First-principles data

(110)-oriented monoclinic TiZrO4 surface (space group C2/m), 3.7 Å thin film | LDA | E_vac − E_CBM 3.83 eV
(001)-oriented α-cristobalite SiO2 surface (space group P41212), 5.2 Å thin film | PBE | E_vac − E_CBM 4.21 eV [experiment: SiO2 (phase not stated): electron affinity 0.9 eV]
hexagonal BAs (space group P63/mmc), two-dimensional structure, 1 ML | r2SCAN+rVV10 | E_vac − E_CBM 4.12 eV
trigonal MoYSe3 (space group P3m1), two-dimensional structure, 1 ML | PBE+D3(BJ) | magnetic moment per atom 0.24 Bohr magnetons per atom
monoclinic Al3Ga2As2Sb3 (space group Cm) | LDA | mean atomic volume 25.7 Å³/atom
monoclinic W2Se3Te (space group P21/m), two-dimensional structure, 1 ML | PBE+D3(BJ) | cleaving energy 0.58 J m-2
tetragonal HfZrO4 (space group I-4m2) | mBJ | computed maximum gap around the Fermi energy 5.067 eV | computed energy of the lowest unoccupied state relative to the highest occupied state 5.067 eV
sulvanite-type TaCu3S4 | MACE-MPA-0 (machine-learned potential) | E_f -0.63 eV atom⁻¹
rhombohedral CsGeI3 (space group R3m), S incorporated on the I sublattice, 8.33% S substitution | r2SCAN | cell length a 8.363 angstrom | c lattice constant 10.58 angstrom | doped-site bond distance d_avg, averaged over the 2 nearest neighbours 2.393 angstrom | relative variation of the volume per atom -5.851 %
trigonal Cd3SeTe2 (space group P3m1), neutral vacant Cd site (next to 4 Te), simulation box of 24 atoms | BLYP | computed maximum gap around the Fermi energy 0.453 eV | computed energy of the lowest unoccupied state relative to the highest occupied state 0.000 eV
Hf3SnGe2Si2O16 (space group P1) | PBE (remark: doubtful: it includes the strain energy of another functional's geometry) | ΔE_mix vs. C2 Sn2GeSiO8 and C2 Hf2GeSiO8 13.05 meV/atom
monoclinic MoWS2Se2 (space group Pm), two-dimensional structure, 1 ML | r2SCAN+D3(BJ) | computed energy band gap 1.72 eV [experiment: MoWS2Se2 (alloy, P63/mmc): optical gap 1.74 eV (nanostructure, UV-Vis absorbance)]
CaCo2P2 (space group I4/mmm), (100) surface, 3.8 Å film | PBEsol | specific surface energy 1.62 J m-2
Li2AgIn (space group F-43m), neutral Ag vacancy, 32-atom cell | r2SCAN | mean outward displacement of first-shell atoms from the defect site -0.058 angstrom | maximum host-atom displacement 0.092 angstrom
monoclinic Ge3SiO8 (space group C2), neutral vacant Ge site (site 2 of 2), simulation box of 24 atoms | PBE+D3 | net magnetic moment of the simulation cell (spin only) 4 μ_B | largest local spin magnetic moment μ_spin 0.944 μ_B
Sc2Al, (10-10) film, about 13 Å thick, with Mg for the outermost Sc | PBEsol | work function φ 4.12 eV